| Crystal | Space group | Case | Method | Remark | ω_max(Γ) [1/cm] | measured |
|---|---|---|---|---|---|---|
| Na₂AgCl₃ | Immm | +1% equibiaxial strain in (001) | PET-OMat-S+D3(BJ) (machine-learned potential) | without LO-TO splitting | 191 | - |
| WCu2Al | P4mm | - | EAM (force field) | without LO-TO splitting | 264 | - |
| AgInSn₂ | Pmm2 | - | PBEsol | without LO-TO splitting | 110 | - |
| barium aluminum niobate | Fm3̄m | - | SOGGA | without LO-TO splitting | 765 | - |
| Li₂Nb₂Se₃S | P3m1 | -1.5% uniaxial deformation along [112̄0] | PBEsol | without LO-TO splitting | 420 | - |
| Ag₂ZnGeS₄ | I4̄2m | - | r²SCAN | without LO-TO splitting | 375 | - |
| Be₂Si₂PSb₃ | C2 | - | PBEsol | without LO-TO splitting | 571 | - |
| ZnO | F-43m | -1.2% uniaxial strain along [001] | PET-OMAD-S (machine-learned potential) | without LO-TO splitting | 385 | ZnO (P63mc): highest zone-centre phonon = 552 cm⁻¹ (the silent B1 mode, at 10 K, by inelastic neutron scattering, on a single crystal) |
| CuPb₂As₃ | Cc | - | r²SCAN | without LO-TO splitting | 233 | - |
| Y₃Ag₃ZrTe₈ | R3̄m | - | PBEsol | without LO-TO splitting | 181 | - |
| Sn₂Se | P6₃/mmc | - | HISS | doubtful: it relaxed to a cell whose proportions differ from the given one's by over 8%; without LO-TO splitting | 145 | - |
| HfPt4S10 | C2/m | on the lattice of HfSn4S10 | r²SCAN+rVV10 | without LO-TO splitting | 341 | - |
| Zr₂O | P3̄m1 | - | HSE06 | without LO-TO splitting | 418 | - |
| Ag2TlGaO4 | P-3m1 | - | PBEsol | without LO-TO splitting | 634 | - |
| LaMnFeGe₂ | I4̄m2 | at the lattice parameters of LaMnFeSi₂ | PET-OMat-S (machine-learned potential) | without LO-TO splitting | 308 | - |
| Al2O3 | Pnnm | - | PBEsol | without LO-TO splitting | 1169 | Al2O3 (corundum, R-3c): highest zone-centre phonon = 751 cm⁻¹ (ceramic, Raman backscattering) |
| Sr₂ZnO₃ | Immm | - | MACE-MPA-0 (machine-learned potential) | without LO-TO splitting | 513 | - |
| α-tin monosulfide | Pnma | +1% uniaxial deformation along [001] | PBEsol | doubtful: it relaxed to a cell whose proportions differ from the given one's by over 8%; without LO-TO splitting | 276 | - |
| L12 Pt₃Sn | - | (111)-plane biaxial strain: +1%, cell clamped out of plane | HISS+SOC | without LO-TO splitting | 172 | - |
| zinc gallium telluride | P4̄2m | - | MACE-MPA-0 (machine-learned potential) | without LO-TO splitting | 202 | - |
| YBiO₂I₂ | P4mm | - | optB88-vdW | without LO-TO splitting | 454 | - |
| C49 hafnium disilicide | Cmcm | (010)-plane biaxial strain: +1.5%, cell clamped out of plane | PBEsol | without LO-TO splitting | 420 | - |
| Sb₃ScSe₂S₂Te₂ | Cm | - | r²SCAN+D3(BJ) | without LO-TO splitting | 272 | - |
| CdBeSSe | P3m1 | - | r²SCAN | without LO-TO splitting | 620 | - |